[PBEsol] TaWMoAs3 in R3, rhombohedral: lowest optical phonon at the zone centre (negative if imaginary) = 119.2 cm⁻¹, resistivity from phonons at 300 K (in the basal plane) = 26.93 μΩ cm, resistivity from phonons at 300 K (along c) = 12.92 μΩ cm, electron-phonon coupling constant λ = 0.323, electrons' mean free path at 300 K = 6.201 nm
[r2SCAN] LaNaOS in P4/nmm (remark: without LO-TO splitting): top optical phonon = 483 cm⁻¹
[MACE-MPA-0+D3(BJ) (machine-learned potential)] CsRbCdBe2O4 in Cm (remark: without LO-TO splitting): top optical phonon = 817 cm⁻¹
[SOGGA] CdSiN2 in I-42d, tetragonal: energy of formation = -0.7 eV per atom
[PET-MAD-S 1.6 (machine-learned potential)] La2Cl3I3 in P-6, hexagonal: elastic constant C44 = 20.96 GPa, Poisson's ratio (Hill average) = 0.281, longitudinal speed of sound in a polycrystal = 3.275 km/s, transverse speed of sound in a polycrystal = 1.808 km/s, elastic Debye temperature = 188.3 K
[mBJ] ScInN2 in R-3m, at 2 GPa: theoretical smallest direct gap = 3.776 eV
[r2SCAN] BeZnTe2 in P-4m2, tetragonal, +1.6% strain applied along the [110] axis: mean transverse strain = -0.495 %
[r2SCAN] Mg2Pb2SnS5 in R3m, rhombohedral, at a pressure of 3 GPa: lattice constant a = 3.905 Å, lattice constant c = 49.27 Å, density = 5.679 g/cm³, mean distance to the nearest neighbour = 2.732 Å, shortest distance from Pb to its first shell of neighbours = 2.903 Å, longest distance from Pb to its first shell of neighbours = 2.934 Å
[PET-OMat-S (machine-learned potential)] In2AlP2As in P-3m1, trigonal: elastic constant C44 = 33.92 GPa, Poisson's ratio (Hill average) = 0.322, longitudinal speed of sound in a polycrystal = 4.595 km/s, transverse speed of sound in a polycrystal = 2.352 km/s, elastic Debye temperature = 287.7 K
[r2SCAN+rVV10] PtZrSe3Te in P3m1, trigonal: energy of formation = -0.9 eV per atom
[HISS] BaZnCd3 in I4mm (remark: without LO-TO splitting): top optical phonon = 127 cm⁻¹
[r2SCAN+D3(BJ)] MgAgAsO4 in Cmcm, orthorhombic: lowest optical phonon at the zone centre (negative if imaginary) = 53.24 cm⁻¹, mean electronic relative permittivity = 3.590, long-wavelength refractive index (mean over directions) = 1.895
[SevenNet-l3i5 (machine-learned potential)] Sr2HfSe4 in I4/mmm, tetragonal (remark: without LO-TO splitting): top optical phonon = 231 cm⁻¹
[PBEsol] AlBN2 in P3m1, trigonal, at a pressure of 2 GPa: volume = 8 Å³ per atom
[r2SCAN] Cs2HgClBr3 in Immm, orthorhombic (remark: without LO-TO splitting): top optical phonon = 178 cm⁻¹
[r2SCAN] Zn2SnSiN4 in I-4, tetragonal, +2% biaxial strain parallel to (001): lattice constant a = 4.681 Å, lattice constant c = 8.727 Å, density = 5.795 g/cm³, mean distance to the nearest neighbour = 1.876 Å, shortest distance from Si to its first shell of neighbours = 1.762 Å, longest distance from Si to its first shell of neighbours = 1.762 Å
[LDA] Au3Zn in P4/mmm, tetragonal: volume = 16 Å³ per atom [experiment: Au3Zn (Cmce): volume = 16.26 Å³/atom (diffraction)]
[PET-OMAD-S (machine-learned potential)] Pb5SSe2Te2 in R3m, rhombohedral (remark: without LO-TO splitting): top optical phonon = 192 cm⁻¹
[MACE-MPA-0 (machine-learned potential)] SrSnO3 in Cmcm: energy of formation = -2.3 eV per atom
[HSE06] NaPt2Se3 in R-3m, rhombohedral: energy of formation = -0.7 eV per atom
[PBEsol] WVC2 in P-6, hexagonal: volume = 10 Å³ per atom
[PBEsol] BeHF in I212121, -2% biaxial strain in the (100) plane: static permittivity = 4
[r2SCAN+D4] K2InCl5 in C2, monoclinic: mean electron mass = 0.72 electron masses
[HSE06+BSE] MgAs2O6 in P-31m, -1.6% uniaxial strain along [11-20]: refractive index at 589 nm with excitons = 1.905
[sX-LDA] Mo6AlGe in Pm-3, cubic: volume = 15 Å³ per atom
[SOGGA] Pd3Cu2Ge in Cmmm, -1% uniaxial strain along [010]: volume = 13 Å³ per atom
[B3LYP] NaGaGeSe2S2 in C2, monoclinic: volume = 28 Å³ per atom
[r2SCAN+rVV10] TlAlSSe in Pm, monoclinic: mean electron mass = 0.30 electron masses
[PBEsol] HfNbSiN in R3m, rhombohedral: elastic constant C13 = 170.7 GPa, elastic constant C33 = 247.1 GPa, elastic constant C44 = 87.54 GPa, Drude plasma energy (mean over directions) = 4.087 eV, Drude plasma energy (in the basal plane) = 4.320 eV, Drude plasma energy (along c) = 3.576 eV
[GFN1-xTB (tight binding)] CGe2Si2 in Imm2: shear modulus (Hill average) = 52.51 GPa, Young's modulus (Hill average) = 135.0 GPa, Poisson's ratio (Hill average) = 0.285, Vickers hardness (empirical estimate) = 7.929 GPa, longitudinal speed of sound in a polycrystal = 6.687 km/s, transverse speed of sound in a polycrystal = 3.664 km/s
[r2SCAN] Sn3GeSi2 in Imm2, orthorhombic: volume = 28 Å³ per atom
[HSE06] rhombohedral LaFeO3: energy of formation = -2.7 eV per atom [experiment: LaFeO3 (Pnma): formation enthalpy = -1351 kJ/mol (compiled experimental thermochemistry)]